Computed values

Crystal & Space group & Functional & Remark & Formation energy per atom [eV/atom] & experiment \\
\hline
Al1 In2 N1 P2 & Pm, monoclinic & TPSS & doubtful: it includes the strain energy of another functional's geometry & -0.21 & - \\
InGaAl3B3N8 & Pm & PET-OMAD-S (machine-learned potential) & - & -0.85 & - \\
FeSe & P4/nmm & rev-vdW-DF2 & doubtful & -0.28 & formation enthalpy = -75.3 kJ/mol, or -0.39 eV/atom (298 K) \\
Al1 In3 O6 & R3, rhombohedral & LDA & - & -2.16 & - \\
InGa2SbAs2 & P3m1 & LDA & - & -0.18 & - \\
zinc-blende CdS & - & SCAN & doubtful: it includes the strain energy of another functional's geometry & -0.80 & formation enthalpy = -147.6 kJ/mol (powder, 298 K, oxide melt drop solution calorimetry) \\
Cd3 Mg1 O4 & Amm2, orthorhombic & PBEsol+D3 & doubtful: it includes the strain energy of another functional's geometry & -1.44 & - \\
Pt6SiGe3 & C2/m & r²SCAN & doubtful: it includes the strain energy of another functional's geometry & -0.48 & - \\
Ge3 Si11 & Imm2, orthorhombic & SCAN & doubtful: it includes the strain energy of another functional's geometry & 0.02 & - \\
SnSiO4 & P21 & WC & doubtful: it includes the strain energy of another functional's geometry & -2.07 & - \\
Hf1 O2 & P4_2/nmc, tetragonal & PBEsol & doubtful: it includes the strain energy of another functional's geometry & -3.62 & Hf1 O2 (phase not stated): formation enthalpy = -1113 kJ/mol, or -3.8458 eV/atom (298 K) \\
Cu3 O5 Sr2 & Immm, orthorhombic & PBEsol & - & -1.53 & - \\